BaV2O5(SeO3) (Pnma): calculated and measured properties

### Volume
| source | value | notes |
|---|---|---|
| DFT (PBEsol) | 13.93 Å³/atom | calculated |
| optB86b-vdW | 14 Å³/atom | calculated |
| PBE0 | 14.43 Å³/atom | calculated |
| r²SCAN+D4 | 13.93 Å³/atom | calculated |
| vdW-DF3-opt2 | 13.93 Å³/atom | calculated |
| BEEF-vdW | 15.24 Å³/atom | calculated |
| BLYP | 15.76 Å³/atom | calculated |
| vdW-DF-cx | 13.9 Å³/atom | calculated |
| DFT-LDA | 13.09 Å³/atom | calculated |
| optB88-vdW | 14.13 Å³/atom | calculated |
| PBE+U | 14.94 Å³/atom | calculated |
| r²SCAN+D3 | 13.87 Å³/atom | calculated |
| DFT (PBE) | 14.93 Å³/atom | calculated |
| r2SCAN meta-GGA | 14.17 Å³/atom | calculated |
| experiment | 14.02 Å³/atom | 296 K, diffraction |

### Band gap
| source | value | notes |
|---|---|---|
| MS2 | 2.13 eV | calculated |
| AM05 | 1.88 eV | calculated |
| PBE0 | 4.07 eV | calculated |
| r²SCAN with its own U and V, on the r²SCAN structure | 3.52 eV | calculated |
| DFT (PBE) | 1.85 eV | calculated |
| r2SCAN meta-GGA | 2.13 eV | calculated |
| HSE06 hybrid DFT | 3.25 eV | calculated |
| HSEsol | 3.33 eV | calculated |
| DFT-LDA | 1.85 eV | calculated |
| DFT (PBEsol) | 1.86 eV | calculated |
| DD-r²SCANH with spin-orbit coupling, on the r²SCAN structure | 4.08 eV | calculated |
| revTPSS | 1.95 eV | calculated |
| vdW-DF2 | 1.73 eV | calculated |
| GLLB-SC, on the r²SCAN structure | 3.15 eV | calculated |
| experiment | 2.13 eV | powder, UV-vis diffuse reflectance |